First-principles data

With LDA, we obtain for GaTaC2 in R3m (on the lattice of GaVC2) a computed direct band gap of 1.440 eV.
With GW (G0W0@PBE), we obtain for cubic BaCaYTaO₆ in No. 216 a computed direct band gap of 4.917 eV.
With HSE06@PBE, we obtain for monoclinic Cd₅HgS₃Se₃ in No. 8 ((001) plane strained biaxially by +1%) a computed direct band gap of 1.378 eV.
Calculations on trigonal ScGe₂SbTe₅ in No. 156 (-0.8% [11̄00] uniaxial strain) with HSE yield a computed direct band gap of 0.638 eV.
Calculations on monoclinic Cu₂BiSbS₄ in No. 11 with PBE0 yield a computed direct band gap of 2.222 eV.
Calculations on orthorhombic ordered Mg₀.₅Cd₀.₅SO₄ in No. 38 with PBE0@PBE yield a computed direct band gap of 7.058 eV.
Calculations on tetragonal Ga₄NP₃ in No. 115 (+6.75% shear deformation between [100] and [001]) with revPBE+D3(BJ) yield a computed direct band gap of 0.493 eV.
With GW (G0W0@PBE), we obtain for wurtzite BAs in No. 186 (+2.4% biaxial (0001) strain at constant perpendicular cell length) a computed direct band gap of 2.185 eV. In experiments on unstrained BAs (F-43m), the smallest direct gap is 4.12 eV (298 K, ellipsometry).
Calculations on AgNbO3 in Pm-3m with PBE0 yield a computed direct band gap of 3.742 eV. Experiment gives AgNbO3 (Pbcm) a band gap of 2.8 eV (polycrystal, UV-vis absorption).
Calculations on trigonal TiSiC₂ in No. 156 with HSE06+D3(BJ) yield a computed direct band gap of 1.970 eV.
Calculations on orthorhombic GeHfO₄ in No. 65 with HSE yield a computed direct band gap of 3.355 eV.
Calculations on InTaS2Se2 in Pm (-0.5% biaxial strain in the (100) plane) with PBE0 yield a computed direct band gap of 1.361 eV.
Calculations on monoclinic ordered Hg₀.₁₂₅Zn₀.₈₇₅Se₀.₁₂₅Te₀.₈₇₅ in No. 6 (-2% [001] uniaxial strain) with HSE06@PBE yield a computed direct band gap of 1.388 eV.
Calculations on zinc-blende Si₀.₅Ge₀.₅ in No. 216 (+1.6% biaxial (110) strain at constant perpendicular cell length) with MS2 yield a computed direct band gap of 2.067 eV.
Calculations on Ge3Sn2Se2Te3 in I4mm (at 2 GPa) with GGA-PBE yield a computed direct band gap of 0.362 eV.
Calculations on cubic ordered Ga₀.₇₅Al₀.₂₅N in No. 215 (-0.5% [111] uniaxial strain) with GGA-PBE yield a computed direct band gap of 2.150 eV. In the lab, Ga0.75Al0.25N (alloy, P63mc) shows a band gap of 3.95 eV (film, 106 nm, 300 K, spectroscopic ellipsometry).